First-principles data

Crystal; Symmetry; System; Functional; Remark; Result; expt.
VSi3; Pm-3n; -; PBEsol; -; energy of formation -0.05 eV/atom; -
BaFe2P4; Fddd; -; PBE; -; "lattice constant a 5.386 Å; lattice constant b 9.505 Å; lattice constant c 19.11 Å"; -
Fe4SbAs; P4mm; ε_biax = -3.6% in the (110) plane; PBE; -; net moment 1.21 μB/atom; -
rutile-type magnesium fluoride; -; -; PBE; -; static permittivity 5.4; static permittivity = 5.5
Pb2ScVO6; P4/mmm; -; PET-OMat-S (machine-learned potential); -; lowest optical phonon at the zone centre (negative if imaginary) -411.5 cm⁻¹; -
TlRbNiF4; I4mm; -; PET-OMat-S (machine-learned potential); without LO-TO splitting; top optical phonon 366 cm-1; -
Ga4TeSeS2; -; sheet, +4% in-plane biaxial strain; r2SCAN+D3(BJ); -; mean electron mass 0.20 m_e; -
Mo5Ag; P2/m; uniaxial strain ε = +1% along [001]; PBE; -; "lattice constant a 2.699 Å; lattice constant b 4.470 Å; lattice constant c 8.039 Å; density 10.07 g/cm³; mean distance to the nearest neighbour 2.699 Å; shortest distance from Ag to its first shell of neighbours 2.699 Å"; -
BiNbC2; P3m1; -; PBE+D3(BJ); -; volume 17.0 Å³/atom; -
In6AlGaP8; Amm2; -; MACE-MPA-0 (machine-learned potential); -; volume 20.3 Å³/atom; -
In4Ga2P3As3; Cm; ε_biax = -1% in the (001) plane; PET-MAD-S 1.6 (machine-learned potential); -; "energy relative to the unstrained cell 2.043 meV/atom; mean in-plane stress, positive in tension -1.324 GPa"; -
SnZr2CGe2; I-4m2; (001) plane strained biaxially by -4.5%, remaining dimensions unchanged; PBEsol; -; "density of states within about 0.2 eV of the Fermi level 0.411 states/eV per atom; energy relative to the unstrained cell 58.33 meV/atom; mean in-plane stress, positive in tension -9.629 GPa"; -
hafnium oxide; P42/nmc; ε_biax = -1% in the (001) plane; rSCAN; -; "energy relative to the unstrained cell 4.721 meV/atom; mean in-plane stress, positive in tension -6.603 GPa"; -
MgZnO2; Cm; -; r2SCAN; -; calculated smallest direct gap 2.358 eV; MgZnO2 (alloy, P63mc): band gap = 4.5 eV (film)
Al2AsSb; P3m1; -; PBEsol; -; lowest optical phonon at the zone centre (negative if imaginary) 52.58 cm⁻¹; -
PbSiP2; R3m; -; PBE+D3(BJ); without LO-TO splitting; top optical phonon 536 cm-1; -
WMoTe4; P-6m2; -; rev-vdW-DF2; -; "lattice constant a 3.550 Å; lattice constant c 14.11 Å; density 8.521 g/cm³; mean distance to the nearest neighbour 2.741 Å; shortest distance from Mo to its first shell of neighbours 2.738 Å; longest distance from Mo to its first shell of neighbours 2.738 Å"; -
HfSSe; -; sheet; PBEsol; -; ionization energy 5.67 eV; -
sodium antimonide; Pmm2; -; LDA; -; density of states within about 0.2 eV of the Fermi level 0.228 states/eV per atom; -
lithium bromide; Fm-3m; using the LiCl cell parameters; HSE06@PBE; -; calculated band gap 6.86 eV; unstrained LiBr (rock salt, Fm-3m): band gap = 7.6 eV (mostly low-temperature values)
YInGeSiO7; P1; (001) plane strained biaxially by +2%, remaining dimensions unchanged; PBEsol; -; mean electron mass 0.39 m_e; -
Al2Ga2SiO8; C2/m; uniaxial strain ε = -0.8% along [100]; PBEsol; -; volume 9.9 Å³/atom; -
Eu5Ir3Pb2; I213; -; PBE+U; -; lattice constant a 10.41 Å; -
Ta3W2C5; C2/m; -; MS2; -; density of states within about 0.2 eV of the Fermi level 0.352 states/eV per atom; -